Simulation summary

When Sn2NS (P4/mmm, No. 123) is calculated with GGA-PBE, the DOS within ~0.2 eV of EF is 0.627 states/eV per atom.
We ran GGA-PBEsol on HfTiGe2Si2 (F222, No. 22) (-3% axial strain in the [100] direction) and found that its DOS within ~0.2 eV of EF is 0.351 states/eV per atom and its uniaxial stress (tension positive) is -8.243 GPa.
In experiments on unstrained SrRuO3 (Pnma), the ordered moment is 1.4 μB (for Ru, neutron powder diffraction). We ran r²SCAN on tetragonal SRO (I4/mcm, No. 140) (+1.5% axial strain in the [100] direction) and found that its DOS within ~0.2 eV of EF is 0.238 states/eV per atom, its spin polarisation near the Fermi level is -94.47 % and its maximum local spin moment is 1.113 μ_B.
We ran GGA-PBE on ordered Hf0.5Zr0.5 (Cmmm, No. 65) (pressurized to 1.5 GPa) and found that its DOS within ~0.2 eV of EF is 1.606 states/eV per atom and its mean Fermi velocity ⟨vF⟩ is 3.580 10⁵ m/s.
We ran rev-vdW-DF2 on MnPtAs (P42/mmc) (on the lattice of MnPtSb) and found that its DOS within ~0.2 eV of EF is 0.475 states/eV per atom, its spin polarisation near the Fermi level is -14.70 % and its maximum local spin moment is 4.078 μ_B.
When W2CoB2 (Immm, No. 71) (pressurized to 6 GPa) is calculated with GGA-PBEsol, the DOS within ~0.2 eV of EF is 0.469 states/eV per atom.
We ran WC on CoNiGeSi (Pmm2, No. 25) (+1.6% axial strain in the [001] direction) and found that its DOS within ~0.2 eV of EF is 0.522 states/eV per atom and its mean Fermi velocity ⟨vF⟩ is 3.126 10⁵ m/s.
We ran LDA+U on BaSrMn2O6 (Fm-3m, No. 225) (remark: not the ground state; doubtful) and found that its DOS within ~0.2 eV of EF is 0.284 states/eV per atom and its spin polarisation near the Fermi level is 25.47 %.
We ran vdW-DF2 on IrRhAl6 (P-6m2) (on the lattice of IrRhCu6) and found that its DOS within ~0.2 eV of EF is 0.238 states/eV per atom.
We ran GGA-PBE on CuAlCr2Te6 (R3) and found that its DOS within ~0.2 eV of EF is 0.499 states/eV per atom, its spin polarisation near the Fermi level is 26.43 % and its maximum local spin moment is 2.801 μ_B.
We ran PBE+D3(BJ) on InGa4P2Sb3 (R3m, No. 160) (ε_biax = -0.75% in the (0001) plane) and found that its DOS within ~0.2 eV of EF is 0.029 states/eV per atom.
We ran LDA on AlB3N2As2 (P3m1, No. 156) and found that its DOS within ~0.2 eV of EF is 0.180 states/eV per atom.
We ran GGA-PBEsol on Cs2AuGaI6 (P4/mmm, No. 123) (remark: doubtful) and found that its DOS within ~0.2 eV of EF is 0.127 states/eV per atom.
We ran r²SCAN on AlCu (P4/mmm, No. 123) (in the unit cell of CuNi) and found that its DOS within ~0.2 eV of EF is 0.300 states/eV per atom.
When HfWTi3C5 (R3m, No. 160) (ε_biax = -1.5% in the (0001) plane) is calculated with r²SCAN, the DOS within ~0.2 eV of EF is 0.186 states/eV per atom.
We ran LDA on Zr3Mo3GaSn (R3) (+1.5% uniaxial strain along [1-100]) and found that its DOS within ~0.2 eV of EF is 1.054 states/eV per atom, its energy difference ΔE with respect to the unstrained lattice is 0.674 meV/atom and its uniaxial stress (tension positive) is 1.735 GPa.
We ran LDA on Al3NPSb (P3m1) (-1.5% uniaxial strain along [11-20]) and found that its DOS within ~0.2 eV of EF is 0.243 states/eV per atom, its energy difference ΔE with respect to the unstrained lattice is 0.785 meV/atom and its uniaxial stress (tension positive) is -1.016 GPa.
When Zn2BiBr (P3m1, No. 156) is calculated with rev-vdW-DF2, the DOS within ~0.2 eV of EF is 0.182 states/eV per atom and the mean Fermi velocity ⟨vF⟩ is 4.250 10⁵ m/s.
When CSi5 (Imm2) is calculated with GGA-PBEsol, the DOS within ~0.2 eV of EF is 0.076 states/eV per atom, the Hill shear modulus is 74.39 GPa and the Young's modulus (Voigt–Reuss–Hill average) is 183.9 GPa.
When Ni2SeO (P4/mmm, No. 123) is calculated with revPBE, the DOS within ~0.2 eV of EF is 0.797 states/eV per atom, the mean Fermi velocity ⟨vF⟩ is 4.461 10⁵ m/s, the spin polarisation near the Fermi level is -18.90 % and the maximum local spin moment is 0.866 μ_B.
We ran MS2 on AgCuIn2 (P4mm, No. 99) and found that its DOS within ~0.2 eV of EF is 0.392 states/eV per atom.
We ran optB88-vdW on InSb (P4/mmm) (started as Cmmm) and found that its DOS within ~0.2 eV of EF is 0.541 states/eV per atom, its mean Fermi velocity ⟨vF⟩ is 8.886 10⁵ m/s and its relative energy vs. the P4/mmm polymorph is 0.00 meV/atom.
We ran LDA on V3Mn3Sn2 (Pm, No. 6) and found that its DOS within ~0.2 eV of EF is 1.000 states/eV per atom, its spin polarisation near the Fermi level is 5.69 % and its maximum local spin moment is 1.331 μ_B.
We ran LDA on Cu (Fm-3m) and found that its DOS within ~0.2 eV of EF is 0.295 states/eV per atom and its mean Fermi velocity ⟨vF⟩ is 11.02 10⁵ m/s.